Calculated properties

## W3Al2Si4 [C2]
vdW-DF3-opt1 results
density of states within about 0.2 eV of the Fermi level: 0.412 states/eV per atom

## TaIrGe [F-43m], +2.4% biaxial strain in the (110) plane, other dimensions held
DFT-PBEsol results
energy relative to the unstrained cell: 27.92 meV/atom
mean in-plane stress, positive in tension: 10.49 GPa

## marcasite iron ditelluride [Pnnm], under an applied pressure of 1.5 GPa
DFT (LDA) results
density of states within about 0.2 eV of the Fermi level: 0.118 states/eV per atom

## Ba2LiO2Br [R-3m]
AM05 results
mean electronic relative permittivity: 3.354
long-wavelength refractive index (mean over directions): 1.831
birefringence (extraordinary less ordinary index): -0.144

## ZnGa2SSe3 [P1]
MS-B86bl results
formation energy: -0.6 eV/atom

## Ta2ZrMoP4 [P3m1]
DFT-HSE06 results
computed band gap: 0.0 eV

## HfZr2S4Se2 [P-3m1]
BEEF-vdW results
remark: without LO-TO splitting
highest zone-center phonon frequency: 318 cm-1

## Al3As2N [Cmc21]
DFT-PBEsol results
longitudinal speed of sound in a polycrystal: 6.622 km/s
transverse speed of sound in a polycrystal: 3.620 km/s
elastic Debye temperature: 462.1 K

## Hf2GeN4 [P-3m1]
RPA@r²SCAN results
formation energy: -0.8 eV/atom

## RbTaF3 [Pm-3m], (001) biaxial strain, ε = -1.5%
AM05 results
computed band gap: 0.0 eV

## ordered Mg0.25Cd0.75O [Pmmm]
AM05 results
density of states within about 0.2 eV of the Fermi level: 0.085 states/eV per atom

## scandium orthoniobate [C2/c]
DFT-r2SCAN results
mean electron effective mass: 1.55 m_e

## Ti2Si3 [P63/mmc]
DFT-PBEsol results
density of states within about 0.2 eV of the Fermi level: 0.468 states/eV per atom
shear modulus (Hill average): 54.50 GPa
Young's modulus (Hill average): 142.1 GPa
elastic constant C11: 141.9 GPa
elastic constant C12: 86.05 GPa
elastic constant C13: 115.8 GPa

## La2Zr2O5Se2 [I4/mmm], at 6 GPa
DFT-r2SCAN results
lowest optical phonon at the zone centre (negative if imaginary): 49.76 cm⁻¹

## InGeSb [P213]
HISS results
remark: without LO-TO splitting
highest zone-center phonon frequency: 192 cm-1

## TaNbRu [Fmm2]
DFT-r2SCAN results
volume: 17 Å³/atom

## K2ZnGeCl6 [R3]
DD-r²SCANH results
computed band gap: 6.9 eV

## Ti3C2Si [P63/mmc]
SCAN+rVV10 results
volume: 12 Å³/atom
experiment: volume = 11.96 Å³/atom (diffraction)

## ordered W0.5Mo0.5O3 [R3m]
AM05 results
remark: doubtful
hole mass (harmonic mean over directions): 1.728 m_e

## Ta2GaC MAX phase [P63/mmc]
MS-PBEl results
volume: 14 Å³/atom

## InCu2Sn4 [R-3m]
DFT-r2SCAN results
formation energy: 0.1 eV/atom

## copper aluminum telluride [Pm], under an applied pressure of 0.5 GPa
rVV10 results
volume: 27 Å³/atom

## FrAuS [Cmcm]
r²SCAN+rVV10 results
volume: 34 Å³/atom

## Ge5Si2C [Cmm2]
DFT-r2SCAN results
lattice constant a: 7.495 Å
lattice constant b: 7.560 Å
lattice constant c: 5.322 Å
density: 4.750 g/cm³
mean distance to the nearest neighbour: 2.177 Å

## SrAu2GeS2Se2 [C2]
AM05 results
volume: 26 Å³/atom

## ordered Sb2Se2Te0.5S0.5 [P2/m], (001) biaxial strain, ε = -0.5%
DFT (LDA) results
volume: 26 Å³/atom

## HfThCl8 [I-4m2]
PET-OMat-S (machine-learned potential) results
volume: 26 Å³/atom

## SnB2O3H2 [P31m]
rVV10 results
formation energy: -1.5 eV/atom

## ordered Zr0.5Ti0.5PtSi [P-4m2], (100) biaxial strain, ε = -1.6%
r²SCAN+D3(BJ) results
energy relative to the unstrained cell: 9.142 meV/atom
mean in-plane stress, positive in tension: -5.305 GPa

## strontium thioaluminate [I422]
DFT-HSE06 results
remark: without LO-TO splitting
highest zone-center phonon frequency: 520 cm-1

## MgBeZnSe3 [P3m1]
SCAN results
volume: 22 Å³/atom

## AgNCO [P21/m], (001) biaxial strain, ε = -1%
r²SCAN+D3(BJ) results
lattice constant a: 3.263 Å
lattice constant b: 6.090 Å
lattice constant c: 5.659 Å
density: 4.435 g/cm³
mean distance to the nearest neighbour: 1.421 Å
shortest distance from N to its first shell of neighbours: 1.198 Å
experiment: AgNCO (P21/m): a = 5.474, b = 6.378, c = 3.417 Å (neutron powder diffraction, on the paper's own axes); unstrained AgNCO (P21/m): density = 4 g/cm³ (293 K)